- Ca₂YS₃ [#164], ε = +3% along [0001], all other strain components zero: DFT-HSE06 (remark: without LO-TO splitting) highest phonon wavenumber at q = 0 (without LO–TO splitting) 298 cm-1
- Mg₂ZnN₂ [#139], (100) biaxial strain, ε = -1.2%: DFT-PBEsol calculated energy gap 0.2 eV
- 3R-molybdenum diselenide, uniaxial [112̄0] strain of -3%: M11 calculated energy gap 5.6 eV [lab value: MoSe2 (R3m): optical gap 1.54 eV (nanostructure, 1 layer, photoluminescence)]
- platinum(IV) sulfide [#166]: rev-vdW-DF2 mean atomic volume 19 Å³ per atom [lab value: PtS2 (P-3m1): volume 18.26 Å³/atom (diffraction)]
- TaW3Mo4 [Pmmm]: DFT-r2SCAN mean atomic volume 16 Å³ per atom
- Cd₃ZnS₃Te [#6], (010) biaxial strain, ε = -0.5%: DD-r2SCANH calculated Eg^dir 2.249 eV
- In₆P₅As [#115]: SCAN+rVV10 electron effective mass 0.06 m_e
- La₂PtAl₃ [#166], P = 1 GPa: DFT-PBEsol density of states within about 0.2 eV of the Fermi energy 0.540 states/eV per atom
- CuCo₅ [#189]: DFT-PBEsol formation enthalpy 0.1 eV/atom
- magnesium boron nitride [#123], +3% (001) biaxial strain, out-of-plane dimension fixed: DFT-HSE06 calculated Eg^dir 1.311 eV
- In₂Te [#12]: DFT-PBEsol lowest zone-center optical phonon frequency (negative if imaginary) 14.67 cm-1
- Ni₃GaSi₂ [#191]: MACE-MPA-0 (machine-learned potential) mean atomic volume 13 Å³ per atom